Compound; Space group; System; measured; Method; Remark; Result
monoclinic GaAlIn₃P₅; Cm; -; -; PET-MAD-S 1.6 (machine-learned potential); -; heat of formation -0.5 eV atom⁻¹
rhombohedral WSiC₂(112̄0) surface; R3m; thickness t = 6.2 Å; -; PBE; -; E_vac − E_CBM 4.6 eV
Zr3GeO8; I-42m; neutral Ge-on-Zr antisite (8-fold site), 24-atom cell, from the pure elements; -; PBEsol; doubtful: it includes the strain energy of another functional's geometry; formation energy E_f 8.3 eV
tetragonal ZnMg₃O₄(110) surface; P4/mmm; thickness t = 10.6 Å; -; r2SCANh; -; calculated minimum direct band gap 4.399 eV
cubic aluminum nitride(110) surface; F4̄3m; thickness t = 6.2 Å; AlN (P63mc): ionisation energy = 9.5 eV (air-exposed epitaxial film, unchanged after sputter and anneal, synchrotron ARUPS); HSE03; -; ionization potential 6.5 eV
Ti4C3N; R-3m; neutral N vacancy, 32-atom cell; -; r2SCAN; -; DOS within ~0.4 eV of E_F 0.221 states/eV per atom
hexagonal MoN (molybdenum mononitride); P6₃/mmc; C_N, on 1 of 16 sublattice sites; -; r2SCAN; -; energy of substitution 0.4 eV
monoclinic Bi₄SSe₃Te₂; C2/m; sheet, 2L; -; optB86b-vdW; -; E_vac − E_CBM 5.0 eV
hexagonal close-packed lutetium(0001) surface; -; thickness t = 10.9 Å; -; PBE; -; γ_surf 1.2 J/m²
α-PbO2-type stannic oxide; Pbcn; -; SnO2 (P42/mnm): volume = 11.91 Å³/atom (diffraction); PBE; -; volume per atom 12 Å³ per atom
rhombohedral Zn₂SeTe; R3m; neutral V_Zn (next to 1 Se and 3 Te), pure-element reservoirs, 28-atom supercell; -; LDA; doubtful: it includes the strain energy of another functional's geometry; formation energy E_f 2.4 eV
C15 Ir₂Y; Fd3̄m; Co_Ir, on 1 of 16 sublattice sites; -; PET-OMat-S (machine-learned potential); -; energy of substitution 0.8 eV
tetragonal Mg₂SSe; I4̄m2; Cl_S, on 1 of 8 sublattice sites; -; r2SCAN; doubtful: it includes the strain energy of another functional's geometry; energy of substitution 2.0 eV
Bi₃SbTe₆; -; neutral V_Bi (site 1 of 3) in a sheet, calculated in a cell of 20 atoms; -; PBE; doubtful: the cell, or its vacuum, may be too small for this result; "thickness between the outermost atoms 8.154 angstrom; average nearest-neighbor outward relaxation at the defect site 0.260 angstrom; displacement d_max of the most displaced host atom 2.540 angstrom"
cubic MnCs₂H₆; Fm3̄m; -; -; PBEsol; -; "theoretical density 3.158 g/cc; average nearest-neighbor distance 1.986 angstrom; cell parameter a 8.825 angstrom; nearest-neighbor distance averaged over H atoms 1.648 angstrom"
cubic KCsS(110) surface; F4̄3m; thickness t = 8.2 Å; -; RPBE; -; E_vac − E_CBM 0.8 eV
orthorhombic Al₃P₂As; Imm2; -; -; PBEsol; -; "cell parameter a 3.916 angstrom; cell length b 11.74 angstrom; cell length c 5.535 angstrom; theoretical density 2.841 g/cc; average nearest-neighbor distance 2.381 angstrom; shortest interatomic distance 2.369 angstrom"
monoclinic AlGaAs₂; Cm; neutral V_As (site 6 of 6), calculated in a cell of 36 atoms; -; PBEsol; -; "calculated width of the largest electronic gap close to E_F 0.320 eV; calculated gap between the highest occupied and lowest unoccupied levels 0.000 eV"
tetragonal Na₅ClBr₄(100) surface; I4/mmm; thickness t = 6.3 Å; -; PBE; -; γ_surf 0.3 J/m²
orthorhombic Ni₃Pt; Cmmm; -; -; LDA; -; "DOS within ~0.4 eV of E_F 1.544 states/eV per atom; spin polarisation of the electronic states near the Fermi level -52.73 %; maximum site-projected spin moment 0.750 Bohr magnetons"
rhombohedral TiC (titanium monocarbide); R3̄m; neutral Cᵢ, (111) biaxial strain ε = +3%, 32-atom cell, C-rich limit; -; r2SCAN; -; formation energy E_f 2.9 eV
tetragonal TaC (tantalum monocarbide); I4/mmm; neutral V_Ta, (001) biaxial strain ε = -1.6%, 32-atom cell, C-rich limit; -; rSCAN; doubtful: it includes the strain energy of another functional's geometry; formation energy E_f 2.4 eV
hexagonal SnMo₃S₈; P6̄m2; neutral V_Mo (site 1 of 2), calculated in a cell of 36 atoms; -; r2SCAN+D3(BJ); -; "average nearest-neighbor outward relaxation at the defect site 0.057 angstrom; displacement d_max of the most displaced host atom 0.331 angstrom"
monoclinic Al₄Ni₃(110) surface; C2/m; thickness t = 7.2 Å; -; PBE; -; DOS within ~0.2 eV of E_F 0.486 states/eV per atom